Computed values

| crystal | symmetry | system | functional | remark | result | expt. |
|---|---|---|---|---|---|---|
| Rb₂NaAsCl₆ | Fm3̄m, No. 225 | - | HSE06 | - | V/N 28.6 A^3/atom | - |
| Zn₃Se₂Te | Imm2, No. 44 | - | B3LYP | - | min. optical phonon freq. at Γ (imag. as negative) 63.50 cm⁻¹ | - |
| Mg₂Sc₂Ni | Fmmm, No. 69 | - | r2SCAN+rVV10 | - | average DOS within approximately ±0.4 eV of the Fermi level 0.594 states/eV per atom | - |
| Ta₂Nb₄Mo₃W₃ | Cm, No. 8 | - | r2SCAN+SOC | - | average DOS within approximately ±0.4 eV of the Fermi level 0.727 states/eV per atom; formation energy referenced to the P2/m phases of TaNb₂Mo₃ and TaNb₂W₃ 0.547 meV per atom | - |
| Be₂STe | I4̄2d, No. 122 | - | GAM | - | V/N 18.9 A^3/atom | - |
| RbCdPO₄ | I4̄, No. 82 | - | optB88-vdW | - | ΔEf -2.04 eV per atom | - |
| Nb₃Mo₃N₄ | P4mm, No. 99 | - | PET-OMat-S (machine-learned potential) | - | C44 95.86 GPa; Hill-averaged Poisson ratio 0.299; aggregate compressional wave velocity VP 7.370 km s⁻¹; polycrystalline shear wave velocity 3.943 km s⁻¹; Debye temperature from elastic constants 574.9 K | - |
| NbAl | Fd-3m | on the lattice of WAl | HSE12 | - | min. optical phonon freq. at Γ (imag. as negative) 251.6 cm⁻¹ | - |
| Ag₂TeI₆ | P3̄1m, No. 162 | - | rVV10 | - | V/N 36.4 A^3/atom | - |
| 6H-carborundum | P6₃mc, No. 186 | (112̄0)-plane biaxial strain: +1% | PBEsol | without LO-TO splitting | maximum zone-center phonon frequency (no LO-TO splitting) 912 cm⁻¹ | unstrained SiC (3-layer polytype, F-43m): highest zone-centre phonon 795 cm⁻¹ (Raman) |
| ZnScS₂ | R3̄m, No. 166 | - | HISS | - | Debye temperature from elastic constants 406.2 K | - |
| TiCoGe | P6̄2m, No. 189 | (0001)-plane biaxial strain: +1.2% | r2SCAN | doubtful: the cells may be in different spin or electronic states, so their differences needn't come from the stated change | magnetic moment per atom 0.37 μ_B/atom | - |
| Mg₂Sc₆C | Fm3̄m, No. 225 | - | LDA | - | Hill-averaged Poisson ratio 0.326 | - |
| CeSnO₄ | P4/mmm, No. 123 | (001)-plane biaxial strain: -1.5% | rVV10+U+SOC | without LO-TO splitting | maximum zone-center phonon frequency (no LO-TO splitting) 592 cm⁻¹ | - |
| Cd₂V₂O₇ (cadmium pyrovanadate) | C2/m, No. 12 | - | TASK | - | calculated band gap 3.21 eV | - |
| NiFe₅ | P2/m, No. 10 | - | r2SCAN | - | calculated band gap 0.00 eV | - |